First-principles data

Formula, Space group, Case, Theory, Result, measured
Kr, P6₃/mmc, -, r²SCAN+D3(BJ), median of the optical transition energies 13.61 eV, -
AlZnCuSc, F-43m, -, PBEsol, volume 15.0 A^3/atom, -
PbAl₂BaO₆, R-3, -, PBEsol, computed band gap 2.56 eV, -
C₁₈H₁₂N₄, P-1, "(001) biaxial strain, ε = +3%", DD-r²SCANH, computed minimum direct band gap 3.405 eV, -
Sr2RhCdN, P4/mmm, -, r2SCAN, cell parameter a 5.468 Å; unit-cell parameter c 3.826 Å; ρ 5.874 g/cm^3; ⟨d_NN⟩ 2.526 Å; distance from rhodium to the closest atom in its first coordination shell 1.913 Å; longest Rh bond length in the first coordination shell 1.913 Å, -
K2BaMnV2O8, P-3m1, +2% biaxial strain in the (11-20) plane, AM05+U, largest atomic spin magnetic moment 4.593 Bohr magnetons, -
cubic double perovskite WCoPb₂O₆, -, -, PET-OMat-S (machine-learned potential), bulk modulus K 139 GPa, -
Sr2FeMoO6, I4/mmm, -, r2SCAN, volume 12.3 A^3/atom, volume 12.28 Å³/atom (diffraction)
Zn₃Cd₃S₂Se₄, P3m1, -, HSE06, formation energy from the elements -0.80 eV/atom, -
BaCeAuTe3, Cmcm, -, r2SCAN, magnetization M 0.17 μB per atom, -
ordered TiBr₂.₅I₀.₅, Amm2, -, LDA, DOS near E_F (about ±0.2 eV) 0.764 states/eV per atom, -
B2PN, I-42d, -, HSE06, bulk modulus K 253 GPa, -